DFT results

Cu5Si [P-62m], (0001) surface / the study of adsorption in BEEF-vdW (on RPBE's structures) / standard deviation of the hydrogen adsorption energy over the BEEF-vdW ensemble 0.10 eV / standard deviation of the oxygen adsorption energy over the BEEF-vdW ensemble 0.24 eV / BEEF-vdW error estimate for the adsorption energy of hydrogen relative to that of oxygen 0.27 eV
As1 Mo3 Re1 Te7 [Pm] / r²SCANh / theoretical electronic band gap 0.23 eV
Mo2 N3 [P63/mcm] / DFT-r2SCAN / enthalpy of formation -0.44 eV/atom
Sb1 Sc1 Se3 [C2/c] / r²SCAN+rVV10 / ρ 4.89 g/cm³ / energy relative to competing phases 19 meV atom⁻¹ / cohesion energy 4.14 eV/atom
Y5Hf3N8 [P4/mmm] / DFT-r2SCAN / net magnetic moment μ 0.00 Bohr magnetons per atom
GeO(SO4) [C2/c] / DFT-r2SCAN / elastic shear modulus 58 GPa / Young's modulus 146 GPa
delta-AuSn / r²SCAN+rVV10 / volume 22.6 A^3/atom; vs experimental value: volume 22.35 Å³/atom (diffraction)
Ag3 Ge1 Te4 [I-42m] / r²SCAN+rVV10 / bulk elastic modulus 49 GPa
Ba1 K1 Nb1 O6 Zr1 [F-43m] / DD-RSH-CAM with spin-orbit coupling / theoretical DD-RSH-CAM minimum direct gap minus fundamental gap 0.00 eV
Ru2 Sb1 Ta1 [I4/mmm] / DFT-PBEsol / elastic shear modulus 71 GPa / Young's modulus 195 GPa
Cl7 Cs3 Sn2 [I4/mmm] / r²SCAN+rVV10 / net magnetic moment μ 0.00 Bohr magnetons per atom
Li3 Se4 Si1 [P-1] / r²SCAN+rVV10 / net magnetic moment μ 0.00 Bohr magnetons per atom
Sc6CoTe2 [P-62m] / r²SCAN+rVV10 / ρ 5.03 g/cm³ / energy relative to competing phases -7 meV atom⁻¹ / cohesion energy 4.63 eV/atom / electronic DOS g(E_F) 0.95 per eV per atom
Cu1 In1 S3 Zr1 [Cmcm], elements: metals / r²SCAN+rVV10 / ΔE for the lowest-energy site swap of two unlike atoms 2.11 eV
Na2MgSnSi4O12 [C2] / DFT-r2SCAN / ρ 3.71 g/cm³ / energy relative to competing phases -23 meV atom⁻¹ / cohesion energy 5.75 eV/atom
Co3 Fe4 Pt1 [R-3m] / DFT-r2SCAN / bulk elastic modulus 195 GPa
MoTeSe [P21/c] / rev-vdW-DF2 / ρ 7.03 g/cm³ / energy relative to competing phases 30 meV atom⁻¹ / electronic DOS g(E_F) 0.37 per eV per atom
Ba1 Mn1 O2(01-12) surface [P3121], slab: large / the study of adsorption in HSE06+D4 (starting from r²SCAN's structures) / E_ads of CO (HSE06+D4) -0.33 eV
N12 Ni11 Po1 Zr36 [Pmm2], compare: mixture / RPBE against the same mixture relaxed again / RPBE formation energy with respect to the mixture of competing phases 26 meV atom⁻¹
MnP-type WP [Pnma], (101) surface / DFT-r2SCAN (remark: on (101), O next to W, H to P and W) / kinetic barrier to dissociation of surface-bound H2O with the r2SCAN meta-GGA 0.61 eV / TS energy for H2O bond scission calculated with the r2SCAN meta-GGA -0.16 eV
Ge3 Mg1 Se6 [R3] / DFT-HSE06 / theoretical smallest valence-to-conduction band separation at the same k-point 1.10 eV / theoretical energy gap including spin-orbit interaction 0.64 eV
Cu1 Li3 Mo2 O8(21-31) surface [R3], on: cation / r²SCAN+U / E_ads (CO, metal/metalloid ion site) -1.43 eV / E_ads (H2O, metal/metalloid ion site) -0.89 eV / adsorption energy difference (CO minus H2O) at a metal or metalloid cation site -0.53 eV
Ba2 O7 Pt1 Si2 [P-421m] / r²SCAN+rVV10 / volume 15.6 A^3/atom
Hg4 Mg3 Te3 [P-43n] / r²SCAN+rVV10 / net magnetic moment μ 0.00 Bohr magnetons per atom